Calculations on Ca₂BN in Pnma with r2SCAN yield a density of 2.44 g/cm³, an energy above competing phases of 181 meV/atom, a cohesive energy of 4.44 eV/atom and a states at Fermi level of 0.35 per eV per atom. With r2SCAN, we obtain for Ti₂ScN in Cmmm a width of the hyperbolic range of photon energy of 0.00 eV, a chroma C* of 12, a lightness L* of 78, a redness a* of 0.00, a yellowness b* of 12 and a least plasma energy over polarisations of 3.16 eV. With Boltzmann equation in r²SCAN, we obtain for GaZnON in Pmc2₁ a share of the lattice thermal conductivity that is tunnelling between modes at 300 K by the Boltzmann equation in r2SCAN of 0.33 %, a ratio of the best direction's lattice thermal conductivity to the worst's at 300 K by the Boltzmann equation in r2SCAN of 1.33, a lattice thermal conductivity in its worst direction at 300 K by the Boltzmann equation in r2SCAN of 32.46 W/(m K), a mean width of the phonons, as a share of their frequency, at 300 K by the Boltzmann equation in r2SCAN of 0.94 %, a mean lattice thermal conductivity at 300 K by the Boltzmann equation in r2SCAN of 38.37 W/(m K) and a mean lattice thermal conductivity in r2SCAN at 300 K in grains of 20 nm of 7.69 W/(m K). With r²SCAN+rVV10, we obtain for a (100)-oriented In₂CuAgTe₂Se₂ surface in C2 (remark: perhaps lowered by a distortion) a surface energy of 0.70 J/m². With Ziman's formula (on r²SCAN's electron-phonon coupling, with PBEsol's spin-orbit correction), we obtain for CaPdSn2 in Cmcm a rise of the phonon-limited resistivity with temperature at 300 K in r2SCAN, with any correction for spin-orbit coupling of 0.345 % per K. With Boltzmann equation in r²SCAN, with Sr's mass set to 40.1, we obtain for Lu₂SrO₄ in Cmcm (temperature: 300, mass of: Sr, mass: 40.1) a mean lattice thermal conductivity at 300 K by the Boltzmann equation in r2SCAN, with one element's mass changed of 8.62 W/(m K), a lattice thermal conductivity in its best direction at 300 K by the Boltzmann equation in r2SCAN, with one element's mass changed of 12.85 W/(m K), a lattice thermal conductivity in its worst direction at 300 K by the Boltzmann equation in r2SCAN, with one element's mass changed of 6.24 W/(m K), a ratio of the best direction's lattice thermal conductivity to the worst's at 300 K by the Boltzmann equation in r2SCAN, with one element's mass changed of 2.06, a mean lattice thermal conductivity with one isotope of each element at 300 K by the Boltzmann equation in r2SCAN, with one element's mass changed of 8.63 W/(m K) and a mean width of the phonons, as a share of their frequency, at 300 K by the Boltzmann equation in r2SCAN, with one element's mass changed of 1.91 %. Calculations on Zr₆CeO₁₄ in Pmm2 with r²SCANh yield a computed band gap of 3.54 eV. As measured, ZrTe3 (P21/m) has a volume of 28.95 Å³/atom (293 K, diffraction). With rev-vdW-DF2, we obtain for ZrTe₃ in P2₁/m a volume of 29.1 Å³ per atom.